1. Ce2O3 (cerium oxide) (P-3m1, #164): DFT-r2SCAN Ce spin magnetic moment ms 0.90 Bohr magnetons
2. monazite-type SrCrO4, on the r2SCAN structure: CAM-B3LYP calculated E_gap 7.46 eV; vs experimental value: band gap 2.44 eV (powder, UV-visible diffuse reflectance)
3. alpha-SrAl2O4, on the r2SCAN structure: G₀W₀@r2SCAN calculated E_gap 7.33 eV; vs experimental value: band gap 6.5 eV
4. stephanite (Ag5SbS4): DFT-r2SCAN volume per atom 21.2 Å³ per atom; vs experimental value: volume 21.06 Å³/atom (diffraction)
5. CsMnBr3 (cesium manganese bromide) (P6_3/mmc, #194): r2SCAN0 Mn spin magnetic moment ms 4.59 Bohr magnetons; vs experimental value: ordered moment 3.5 μB (CsNiCl3 type, for Mn, 4.5 K)
6. Nb2SnC MAX phase: HSE06, corrected for spin-orbit coupling enthalpy of formation -0.54 eV/atom
7. sulvanite Cu3NbSe4 (P-43m): revPBE enthalpy of formation -0.51 eV/atom
8. marcasite-type RuSb2, on the r2SCAN structure: r2SCANh calculated E_gap 0.57 eV; vs experimental value: band gap 0.29 eV (marcasite, single crystal, electrical resistivity)
9. Cu3SbSe4 (I-42m): HSEsol bulk modulus B 68 GPa
10. NiWO4 (nickel tungsten oxide) (P2/c, #13): revPBE volume per atom 11.2 Å³ per atom; vs experimental value: volume 10.65 Å³/atom (diffraction)
11. MgGa2S4 (magnesium gallium sulfide) (C2/c, #15): r2SCAN+D3 (remark: of the electrons alone, at long wavelengths) refractive index n 2.28, double refraction 0.0654
12. C15 LuRh2: SCAN net magnetic moment μ 0.00 μ_B/atom
13. Ruddlesden-Popper Ba3Zr2S7 (P4_2/mnm, #136), on the r2SCAN+rVV10 structure: r2SCANh calculated E_gap 1.64 eV; vs experimental value: band gap 1.28 eV (single crystal, 295 K, photoluminescence peak)
14. Ti3SiC2 (P6_3/mmc, #194): HSE06+D3 enthalpy of formation -1.02 eV/atom
15. normal spinel MgAl2O4, on the r2SCAN structure: DFT-HSE06 calculated E_gap 7.18 eV
16. Na2Ti2As2O (I4/mmm): r2SCAN+D3 length of lattice vector a 4.045 Å, c 15.002 Å; vs experimental value: a = 4.081, c = 15.331 Å (anti-K2NiF4 type, 310 K, powder neutron diffraction)